Crystal; Symmetry; Case; Functional; Remark; Result; experimental value
AuZn₃; No. 25; -; AM05; -; "electronic DOS in a window of about ±0.2 eV centered on the Fermi energy 0.216 states/eV per atom; average vF 12.14 10⁵ m/s"; -
RuIn₃; No. 136; -; BEEF-vdW; -; bulk elastic modulus 76 GPa; -
A15 Nb₃Si; No. 223; -; r²SCAN+rVV10; -; mean atomic volume 16.4 A^3/atom; Nb3Si (Pm-3m): volume = 18.79 Å³/atom (diffraction)
Pd₂CuIn; No. 123; +2% biaxial (110) strain at constant perpendicular cell length; HSE06; -; electronic DOS in a window of about ±0.2 eV centered on the Fermi energy 0.168 states/eV per atom; -
LuScTa₂N₄O₂; No. 42; -; r2SCAN; -; "strong-absorption edge at α = 10 × 10⁴ cm⁻¹ 2.343 eV; optical reflectivity at a wavelength of 589 nm 30.90 %; refractive index at a wavelength of 589 nm 3.487; optical constant k at λ = 589 nm 0.225; refractive index at a wavelength of 193 nm 1.893; optical constant k at λ = 193 nm 1.618"; -
MgLa₃N; No. 47; -; PBEsol; -; min. optical phonon freq. at Γ (imag. as negative) 68.36 cm⁻¹; -
Ta2V3Rh; R-3m; -; SevenNet-0 (machine-learned potential); -; "Hill shear modulus 40.92 GPa; Young's modulus E in the Hill approximation 115.5 GPa; C11 264.7 GPa; C12 188.4 GPa; C13 181.4 GPa; C33 327.7 GPa"; -
MnFe3Co3Pt; Pmm2; +2.4% biaxial strain in the (010) plane, other dimensions held; r2SCAN; -; total magnetic moment per atom 2.30 μ_B/atom; -
stannite-type Cu₂HgSnS₄; -; 4 GPa; HSE06; -; "calculated direct gap Eg,dir 0.836 eV; median optical transition energy 4.923 eV"; Cu2HgSnS4 (I-42m) at ambient pressure: band gap = 0.83 eV (powder, UV/Vis/NIR diffuse reflectance)
CaY₂O₄; No. 227; -; r2SCAN; -; bulk elastic modulus 121 GPa; -
In₂Ga₅P₆Sb; No. 160; +2.25% isotropic strain within the (0001) plane; GW (G0W0@r²SCAN); -; calculated energy gap 0.83 eV; -
C₂H₈CaN₂O₄Te₂; No. 14; 8 GPa; r²SCAN+rVV10; -; "calculated density 3.485 g/cc; mean nearest-neighbour distance 1.194 Å; avg. NN distance at the Ca site (6 neighbors) 2.399 Å"; -
InGa₃P₂Sb₂; No. 35; -; N12; -; calculated energy gap 0.00 eV; -
C₆H₂B₂Cl₂O₄; No. 2; -; rVV10; -; mean atomic volume 12.6 A^3/atom; volume = 13.04 Å³/atom (100 K, diffraction)
C₂H₆N₁₀S₂; No. 2; +1% biaxial (001) strain at constant perpendicular cell length; rVV10; -; "strain energy per atom 0.389 meV atom⁻¹; ⟨σ∥⟩ (tension positive) 0.573 GPa"; -
C₆H₁₈I₂N₂Pd; No. 12; -; r²SCAN+rVV10; -; mean atomic volume 11.4 A^3/atom; -
Y₆CdIn₅; No. 65; -; MACE-MPA-0 (machine-learned potential); without LO-TO splitting; highest optical phonon frequency at Γ 153 cm⁻¹; -
FeSe; P63/mmc; -; HSEsol; -; largest atomic spin magnetic moment 3.285 μ_B; -
BaGeS₂O₈; No. 166; -; LDA; -; calculated energy gap 3.69 eV; -
Y₂CuZn₄Ga₃; No. 115; -; PBEsol+SOC; -; electronic DOS in a window of about ±0.2 eV centered on the Fermi energy 0.345 states/eV per atom; -
MoRu; No. 221; -; r2SCAN; -; "electronic DOS in a window of about ±0.2 eV centered on the Fermi energy 1.153 states/eV per atom; average vF 4.955 10⁵ m/s; spin polarization ratio near the Fermi energy 28.81 %; largest atomic spin magnetic moment 0.691 μ_B"; -
Cr₅Ni₃; No. 65; -; LDA; -; electronic DOS in a window of about ±0.2 eV centered on the Fermi energy 1.014 states/eV per atom; -
V2RhPt; Cmmm; -; rev-vdW-DF2; -; E_form -0.47 eV/atom; -
Lu3O; P6322; -; r²SCAN+SOC; -; calculated energy gap 0.00 eV; -
Cr₅Fe₃; No. 65; -; MEAM (force field); -; "Hill shear modulus 92.51 GPa; Young's modulus E in the Hill approximation 239.7 GPa; Poisson's ratio from the Hill-averaged bulk and shear moduli 0.295; polycrystalline longitudinal elastic wave velocity vl 6.525 km s⁻¹; vt (polycrystal) 3.515 km s⁻¹; θD from elastic constants 512.4 K"; -
Ce2Rh3Al; R-3m; -; WC; -; mean atomic volume 17.7 A^3/atom; -
ZrCo5; F-43m; -; LDA; -; total magnetic moment per atom 1.04 μ_B/atom; -
Ca₆Cd₂N; No. 225; +0.5% isotropic strain within the (111) plane; MACE-MPA-0 (machine-learned potential); -; "strain energy per atom 0.278 meV atom⁻¹; ⟨σ∥⟩ (tension positive) 0.307 GPa"; -
selenium disulfide; No. 164; -; r²SCAN+rVV10; -; calculated energy gap 0.74 eV; -
Sc2S2Se; R-3m; -; HSE03; -; calculated direct gap Eg,dir 3.112 eV; -
CoSb₂MnO₆; No. 15; -; PBE+U; -; mean atomic volume 13.6 A^3/atom; -
NbRu₄Al; No. 216; -; PBEsol; -; mean atomic volume 14.9 A^3/atom; -